copper sulfate (Pnma) / r²SCAN+U / calculated band-gap energy 2.09 eV
iron carbodiimide (P6₃/mmc) / r²SCAN+rVV10 / mass per unit volume 3.96 g/cm³ / cohesion energy 5.55 eV/atom
Pd₇In (Fm3̄m) / DFT (r2SCAN) / enthalpy of formation -0.25 eV/atom
LaPt₅Al₂ (I4/mmm) / DFT (r2SCAN) / G-modulus 46 GPa / modulus of elasticity in tension 125 GPa
V₆Sn₂C (P3̄m1) / DFT-PBEsol / magnetic moment per atom 0.00 μ_B/atom
K₃LiGe₄ (Pnma) / DFT (r2SCAN) / mass per unit volume 2.89 g/cm³ / E_compound − E_competing phases -3 meV per atom / cohesion energy 2.78 eV/atom
titanium monoxide (P6̄2m) / DFT (r2SCAN) / atomic volume 10.3 A^3/atom [observed: TiO (Fm-3m): volume = 9.11 Å³/atom (diffraction)]
Ba₂CuTe₃ (P1̄) / DFT (r2SCAN) / calculated band-gap energy 0.00 eV
Sc₂TiCoC₃ (P4/mmm) / DFT-PBEsol / atomic volume 11.6 A^3/atom
Ni₄OsTa₃Te₄ (P2/m) / r²SCAN+rVV10 / atomic volume 19.1 A^3/atom
Sn2Sb2O5 (P2/m) / r²SCAN+rVV10 / atomic volume 15.7 A^3/atom
NiAs-type vanadium monotelluride / derived from the RPA on the spins' coupling (on r²SCAN+U's orbitals) / ΔE_RPA = E(FM) − E(lowest antiparallel order) 194 meV per magnetic atom
HgZnO₂ (R3̄m) / hybrid DFT (HSE06) / calculated E_g^dir 2.32 eV / calculated band gap with SOC 2.29 eV
Co₈Ni₅ (R3̄m), double counting: fixed, bands: pbesol, kelvin: 600 / PBEsol+DMFT at 600 K with a fixed double counting, paramagnetic / energy gap from paramagnetic DMFT 0.0 eV / correlation-induced mass enhancement calculated with DMFT 4.02 / coefficient of the T-linear electronic heat capacity per formula unit in DMFT 684.2 mJ/(mol K²) / largest long-lived local moment along one axis in paramagnetic DMFT 1.39 μ_B / largest DMFT instantaneous local moment m_inst along the spin quantisation axis 1.79 μ_B
MgMoO (P4/nmm) / DFT (r2SCAN) / enthalpy of formation -1.89 eV/atom
Ba₃Zn₂Sc₂As₂O₅ (I4/mmm) / DFT (r2SCAN) / calculated band-gap energy 0.70 eV
CrHfNSe₂ (R3̄m) / r²SCAN+rVV10 / enthalpy of formation -1.38 eV/atom
MgAgIn₃Bi₄(100) slab (P4̄3m) / r²SCAN+rVV10 / surface energy γ 0.42 J/m^2
BaBi₃Te₃IF₄ (P3m1) / r²SCAN+rVV10 / atomic volume 25.6 A^3/atom
Hf₂Nb₂TeS (P4mm) / a learned potential, on a structure that the potential relaxed and DFT didn't / MLIP-relaxed volume (no DFT relaxation) 20.02 A^3/atom / formation energy from a machine-learning potential on its own relaxed structure without DFT relaxation -0.814 eV/atom / machine-learned force field energy above the hull of competing phases (MLFF-optimised geometry, not optimised by DFT) 64 meV per atom
CaMnO3 (Pnma) / a study of an altermagnet's splitting in HSE06 (with r²SCAN's k-mesh correction) (remark: from a coarse k-mesh) / average altermagnetic spin splitting (HSE06) 0.027 eV
Nb₃C₃Sb (R3m) / DFT (r2SCAN) / atomic volume 12.9 A^3/atom
Mn₂Pd₄As (P4̄m2) / DFT (r2SCAN) / highest magnetic moment on any atom 4.07 μ_B / magnetisation μ_0M 0.00 T / magnitude of the spin polarisation P at the Fermi energy 0.00 % / E(lowest non-FM order) − E(FM) -9 meV per magnetic atom
BiCuInSe4 (Imma) / r²SCAN+rVV10 / atomic volume 25.1 A^3/atom